Formula; Symmetry; Theory; Remark; Computed E_g [eV]; expt.
MgSc₂S₄ (magnesium scandium sulfide); C2/m; HSE06; -; 1.69; MgSc2S4 (Fd-3m): band gap 3.0 eV (powder, 300 K, optical)
Be1 Se2 Zn1; Pca2₁; r2SCAN+rVV10; -; 3.18; -
1T-hafnium diselenide; -; r2SCAN+rVV10; -; 0.79; band gap 1.13 eV (1T octahedral layered)
B12 H10 Mg1; Imma; HSE06; -; 5.35; -
Cu1 Nd2 O6 Ti1; P2₁/c; HSE06; 4f levels left out; 3.29; -
CaMnHf2Se6; C2/m; r2SCAN+rVV10; -; 0.93; -
B1 Co1 Fe1; P4/mbm; r²SCAN; -; 0.00; -
Ga1 O4 Sc2; P2₁/c; r²SCAN; -; 3.45; -
Bi1 Ge1 Se4; P2/c; r2SCAN+rVV10; -; 1.20; -
AlB2-type chromium diboride; -; HSE06; -; 0.00; band gap 0 eV (a metal, no gap)
RbNbO₃ (rubidium niobate); Fd3̄m; r²SCAN; -; 3.56; -
Cr1 O32 Pt8 S7; P4̄; HSE06; -; 1.74; -
YIF8; P21; r2SCAN+rVV10; -; 4.54; -
Ag3 Cu1 F6; P2₁/c; HSE06; -; 1.60; -
C3 Sb1 Y2; Pc; r2SCAN+rVV10; -; 0.00; -
MgSiO₃ (magnesium metasilicate); P6₃/mmc; DD-r2SCANH; -; 6.84; MgSiO3 (enstatite, Pbca): band gap 8.8 eV (300 K, normal-incidence specular reflectance)
Ga1 O8 Rh1 Sb2; Imm2; r2SCANh; -; 1.47; -
Ag1 N2 Nb1; R3̄m; HSE06; -; 1.63; -
Ba1 Te4 Y2; C2/m; HSE06; -; 1.59; -
NbF (niobium monofluoride); Pmmn; r²SCAN; -; 0.00; -
Co6ZnAl; P4/mmm; r²SCAN; -; 0.00; -
B3AsO6; R3; HSE06; -; 6.84; -
Ca2 H3 O6 Ru1; R3; HSE06; -; 3.02; -
Bi2 Ca2 Cl1 O12 P3; P1; HSE06; -; 3.95; -
Co1 Mg1 S2; Pmn2₁; r2SCAN+rVV10; -; 0.70; -
Hg6TiV2S6; R-3; r²SCAN; -; 0.00; -
In1 S4 Ta1; P6₃/mmc; r2SCAN+rVV10; -; 0.00; -
S; I41/acd; HSE06; -; 2.05; S (native sulfur, Fddd): band gap 2.6 eV (approximate)
Pd4 Zn3; R3̄; HSE06; -; 0.00; -
MgCd3Te4; P-43m; HSE06; -; 2.00; -
Cd1 Fr2 Mg1 Nd2 Po6; Amm2; HSE06; 4f levels left out; 1.78; -
Ag₂SiO₃ (silver metasilicate); Aem2; DD-r2SCANH with spin-orbit coupling; -; 2.77; -